AgCu<sub>2</sub>Y<sub>3</sub> (P4/mmm, No. 123), (110) surface plane, 9.8 Å film; LDA (remark: doubtful: it includes the strain energy of another functional's geometry); surface energy per unit area 1.22 J/m2
Y2Ni7 (R-3m); PBEsol; average DOS within approximately ±0.4 eV of the Fermi level 1.024 states/eV per atom; degree of spin polarisation around E<sub>F</sub> -15.44 %; maximum local spin moment 0.292 μ_B; vs expt.: ordered moment 0.06 μB (polycrystal, for Ni, 4 K, SQUID magnetisation at 50 kOe)
Cu<sub>8</sub>Rh (I4/mmm, No. 139), Pt<sub>Cu</sub> defect (next to 10 Cu and 2 Rh), 1 in 24; PBEsol; average DOS within approximately ±0.4 eV of the Fermi level 0.523 states/eV per atom
GeO<sub>4</sub>Ti, (100) slab, about 9 Å thick (on the ordered crystal's own axes), with Nb for the outermost Ti; HSE06; average DOS within approximately ±0.2 eV of the Fermi level 0.027 states/eV per atom
RuTe<sub>2</sub>Zr<sub>6</sub> (P31m, No. 157); HISS; average DOS within approximately ±0.4 eV of the Fermi level 0.511 states/eV per atom
AgHfZr (I4mm, No. 107), (100) surface plane, 4.8 Å film; r²SCAN+D3(BJ)-ATM+SOC (remark: doubtful: it includes the strain energy of another functional's geometry); surface energy per unit area 2.10 J/m2
Al<sub>4</sub>BaO<sub>8</sub>Sr (Imm2, No. 44), O<sub>i</sub><sup>0</sup> defect, 28-atom cell, from the pure elements; HSE06 (remark: doubtful: it includes the strain energy of another functional's geometry); E<sub>f</sub> 1.34 eV
orthorhombic perovskite GeO<sub>3</sub>Zn, (100) surface plane, 10.1 Å film; MS-B86bl; EA 4.57 eV
Bi<sub>2</sub>O<sub>2</sub>Se (C2/c, No. 15), (001) surface plane, 11.5 Å film; LDA; EA 4.83 eV
C<sub>2</sub>TaZr (R-3m, No. 166), Ti<sub>Zr</sub> defect, 1 in 8; HSE06; average DOS within approximately ±0.4 eV of the Fermi level 0.206 states/eV per atom
body-centered cubic Au, As<sub>Au</sub> defect, 1 in 32; r2SCAN (remark: doubtful: it includes the strain energy of another functional's geometry); substitution energy 0.96 eV
Au<sub>7</sub>Pd<sub>5</sub> (C2/m, No. 12), (100) surface plane, 6.4 Å film; r2SCAN; average distance from each atom to its closest neighbor 2.802 Å; film thickness (nucleus to nucleus) 4.888 Å; shortest interatomic distance 2.731 Å